* Ba3Te4O11 in P-1: r²SCAN bandgap (r2SCAN, SOC not included) 3.68 eV
* PdTl3Na3O8 in R-3m: r²SCAN bandgap (r2SCAN, SOC not included) 1.42 eV
* Tl2CdSiSe4 in I-42m: r²SCAN bandgap (r2SCAN, SOC not included) 1.08 eV
* Ge2As2Se5 in P-3m1: r²SCAN bandgap (r2SCAN, SOC not included) 0.57 eV
* CaLaAl3O7 in P21: r²SCAN bandgap (r2SCAN, SOC not included) 5.01 eV
* YInMo2O8 in P-3m1: r²SCAN bandgap (r2SCAN, SOC not included) 3.28 eV
* Ba3P3O10Br in P212121: r²SCAN bandgap (r2SCAN, SOC not included) 5.91 eV
* Ta2Sr2O7 in C2/m: r²SCAN bandgap (r2SCAN, SOC not included) 5.09 eV [experimental value: Ta2Sr2O7 (Cmcm): band gap = 4.6 eV]
* BiAgOF2 in Cmcm: r²SCAN bandgap (r2SCAN, SOC not included) 1.50 eV
* Cu2Pt(NH3)2(CN)6 in P-3m1: r²SCAN bandgap (r2SCAN, SOC not included) 2.45 eV
* NbKOCl4 in C2: r²SCAN bandgap (r2SCAN, SOC not included) 2.83 eV
* Pb2CdTeO6 in C2/c: r²SCAN bandgap (r2SCAN, SOC not included) 2.47 eV
* ThCs2Br4Cl2 in C2/m: r²SCAN bandgap (r2SCAN, SOC not included) 4.55 eV
* C13H13AgN2O2S in P-1: r²SCAN bandgap (r2SCAN, SOC not included) 2.64 eV
* Sc3Na3TeS8 in R-3m: r²SCAN bandgap (r2SCAN, SOC not included) 1.89 eV
* Rb3AcB2O6 in P-3m1: r²SCAN bandgap (r2SCAN, SOC not included) 3.31 eV
* Nb3SeI3Br4 in P3m1: r²SCAN bandgap (r2SCAN, SOC not included) 0.88 eV
* HfH2Te in R3m: r²SCAN bandgap (r2SCAN, SOC not included) 0.55 eV
* Pb2Hg2Rb3Cs in Pm: r²SCAN bandgap (r2SCAN, SOC not included) 0.41 eV
* C9H8BrNO2 in P-1: r²SCAN bandgap (r2SCAN, SOC not included) 1.99 eV
* ZrSc2Na2S6 in C2/m: r²SCAN bandgap (r2SCAN, SOC not included) 1.81 eV
* C8H9IO2 in Cmc21: r²SCAN bandgap (r2SCAN, SOC not included) 3.75 eV
* MoBaO4 in P21/m: r²SCAN bandgap (r2SCAN, SOC not included) 4.50 eV [experimental value: MoBaO4 (scheelite, I41/a): optical gap = 4.5 eV (powder, ball-milled 5 h at 500 rpm, crystallite size 24 nm, UV-Vis absorption)]
* Zn2PAt in I-42d: r²SCAN bandgap (r2SCAN, SOC not included) 1.80 eV